Computed values

DFT (PBEsol) gives the point defect Mn(Pd) (4-fold site) in Pd6Ge2S (P-62m) (Mn doping level: 5.56%) an a of 6.747 angstrom, a c of 3.247 angstrom, an average of the 4 shortest interatomic distances from the doping site of 2.304 angstrom and a volume change per atom of -0.515 %.
DFT (PBEsol) predicts that cerium monosilicide (CeSi) (Pnma) has an a of 8.108 angstrom, a b lattice parameter of 3.835 angstrom, a c of 5.728 angstrom, a calculated density of 6.274 g/cm3, a mean nearest-neighbour (NN) spacing of 2.721 angstrom and a smallest interatomic separation of 2.452 angstrom. When it is measured, a = 8.3, b = 3.955, c = 5.952 Å (diffraction, on the paper's own axes) and the density is 5.694 g/cm³ (X-ray).
DFT (PBEsol) gives the point defect Sn(Ge)^× (next to 5 S and 1 Se) in Sn8Ge2S9Se (P1) (periodic cell with 40 atoms) a mean outward relaxation of the nearest neighbours around the defect of 0.094 angstrom and a displacement d_max of the most displaced host atom of 0.160 angstrom.
r2SCAN+rVV10 gives Si substituting for Ge in La4GeAs2 (I-42d) (1 in 4) a substitutional energy of 0.5 eV.
r2SCAN+rVV10 gives a (100) slab of Co2PdNi3 intermetallic (C2/m) (8.2 Å thick layer) a total magnetic moment per atom of 1.1 μB per atom.
PET-OMat-S (machine-learned potential) predicts that a (010) slab of magnesium vanadium selenide (MgV2Se4) (C2/m) (8.5 Å thick layer) has a specific surface energy of 0.5 J/m².
DFT (r2SCAN) gives the point defect K(Sr) in Sr2Pt3Sn intermetallic (R-3m) (1 in every 8 substituted) a substitutional energy of 1.3 eV.
PET-MAD-S 1.6 (machine-learned potential) predicts that the (100) surface of Cd5SSe4 (I-4m2) (8.5 Å film) has a specific surface energy of 0.4 J/m².